formula & symmetry & system & functional & remark & result & experiment \\
\hline
PtTi$_2$ZrSi$_4$ & No. 6 & - & DFT (PBEsol) & - & atomic volume 15 A^3/atom & - \\
Pd$_6$GaTe & No. 123 & - & r2SCAN-L & - & formation energy per atom -0.3 eV/atom & - \\
UBi2 & P4/nmm & - & MACE-MPA-0 (machine-learned potential) & not the ground state & atomic volume 30 A^3/atom & volume = 29.33 Å³/atom (diffraction) \\
V6O & P-31m & - & DFT-LDA & - & computed bandgap 0.0 eV & - \\
La6Sb3PSe2 & C2/m & - & r2SCAN meta-GGA & - & atomic volume 32 A^3/atom & - \\
Al$_2$RhFe & No. 123 & - & SevenNet-0 (machine-learned potential) & - & polycrystalline shear modulus in the Voigt-Reuss-Hill approximation 53.40 GPa; E$_{Hill}$ 143.0 GPa; second-order elastic constant C$_{11}$ 164.9 GPa; second-order elastic constant C$_{12}$ 121.2 GPa; second-order elastic constant C$_{13}$ 142.3 GPa; second-order elastic constant C$_{33}$ 226.3 GPa & - \\
Sc2Se3 & Fddd & - & HSEsol & - & computed bandgap 1.4 eV & band gap = 2.13 eV \\
Pd$_4$Pt$_3$ & No. 146 & - & DFT (PBEsol) & without LO-TO splitting & highest phonon wavenumber at q = 0 (without LO–TO splitting) 211 cm⁻¹ & - \\
Al$_3$Ni$_5$ & No. 156 & no spin & RPA@PBEsol & doubtful: it includes the strain energy of another functional's geometry & energy with respect to the ferromagnetically initialized state 29.92 meV per Ni atom & - \\
Mo4GaC2P & P-6m2 & - & RPA@r2SCAN & - & formation energy per atom -0.2 eV/atom & - \\
PdFe$_3$Ir$_3$ & No. 63 & at 9 GPa & r2SCAN meta-GGA & - & atomic volume 13 A^3/atom & - \\
Al$_3$AgNi$_8$ & No. 187 & - & PET-OMat-S (machine-learned potential) & - & polycrystalline shear modulus in the Voigt-Reuss-Hill approximation 41.51 GPa; E$_{Hill}$ 114.8 GPa; second-order elastic constant C$_{11}$ 262.5 GPa; second-order elastic constant C$_{12}$ 163.9 GPa; second-order elastic constant C$_{13}$ 72.53 GPa; second-order elastic constant C$_{33}$ 331.7 GPa & - \\
CrW$_2$V$_5$ & No. 139 & at 6 GPa & DFT (PBEsol) & - & computed bandgap 0.0 eV & - \\
WAlO4 & C2/m & - & DFT (PBEsol) & doubtful: two programs disagree under PBEsol & reflectance at 589 nm 22.80 %; Im(ñ) at 193 nm 0.655 & - \\
A15 PtV$_3$ & - & - & DFT (PBEsol) & - & atomic volume 13 A^3/atom & volume = 13.89 Å³/atom (diffraction) \\
Y3Sc2Al2N7 & I4/mmm & - & DFT (PBEsol) & - & atomic volume 12 A^3/atom & - \\
ZnAgSc$_2$ & No. 51 & +1.5% biaxial strain in the (001) plane & r2SCAN meta-GGA & - & cell length a 4.855 Å; b 3.409 Å; unit cell dimension c 9.493 Å; crystallographic density D$_x$ 5.563 g/cm3; mean nearest-neighbour distance 2.897 Å; (001) out-of-plane strain -1.005 % & - \\
RuTiSc & No. 189 & - & HSE06 hybrid DFT & doubtful: it includes the strain energy of another functional's geometry & formation energy per atom -0.5 eV/atom & - \\
Ni$_4$PtFe$_3$ & No. 47 & +1% uniaxial strain along [100] & DFT (PBEsol) & - & atomic volume 11 A^3/atom & - \\
ZnLiNaO$_2$ & No. 156 & -1.2% uniaxial strain along [0001] & vdW-DF & - & computed E$_g$^dir 1.717 eV & - \\
BaNa2GeSSe3 & Cm & +1% biaxial strain in the (001) plane & HSE06 hybrid DFT & - & CBM effective mass 0.46 m_e & - \\
SrSb$_4$O$_6$Br$_2$ & No. 139 & - & rVV10 & - & atomic volume 19 A^3/atom & - \\
Zr2W3Cr & R-3m & - & HSE06 hybrid DFT & - & DOS within ~0.2 eV of E$_F$ 0.332 states/eV per atom & - \\
LuHI$_2$ & No. 194 & +1.6% uniaxial strain along [11-20] & HSE06+D3 & - & cell length a 3.919 Å; mean nearest-neighbour distance 2.653 Å; min. I–1NN distance 3.065 Å; maximum distance from I to its first-shell neighbors 3.083 Å & - \\
PtBa$_4$SeI$_2$ & No. 10 & - & mBEEF & doubtful: it includes the strain energy of another functional's geometry & formation energy per atom -1.7 eV/atom & - \\
TaTi$_2$C & No. 194 & at 5 GPa & HSE03 & - & atomic volume 14 A^3/atom & - \\
HfCa$_3$Sr$_3$O$_8$ & No. 12 & -2% uniaxial strain along [001] & CHGNet 0.3.0 (machine-learned potential) & - & energy relative to the unstrained structure 2.345 meV/atom; uniaxial stress (tension positive) -2.313 GPa & - \\
Hg$_3$Cd$_3$Se$_2$Te$_4$ & No. 8 & - & r2SCAN0 & - & computed E$_g$^dir 1.392 eV & - \\
ordered Si$_{0.5}$Ge$_{0.5}$ & No. 95 & - & r2SCAN0 & - & computed bandgap 1.7 eV & Si0.5Ge0.5 (alloy, amorphous): optical gap = 1.43 eV (film, hydrogenated a-Si,Ge:H, about 50 at.% Ge, magnetron sputtered, Tauc plot) \\
corundum-type diindium trioxide & No. 167 & +6.75% shear strain between [1-100] and [11-20] & DD-RSH-CAM & - & computed bandgap 3.5 eV & unstrained In2O3 (rhombohedral (corundum-type), from the matched diffraction card and hexagonal indexing, R-3c): optical gap = 3.08 eV (powder, UV-visible absorption) \\
eta-TiNi3 & P63/mmc & - & DFT (PBEsol) & - & formation energy per atom -0.5 eV/atom & formation enthalpy = -140.16 kJ/mol (298 K) \\
AlSc$_3$ & No. 221 & - & HSE06 hybrid DFT & - & computed bandgap 0.0 eV & - \\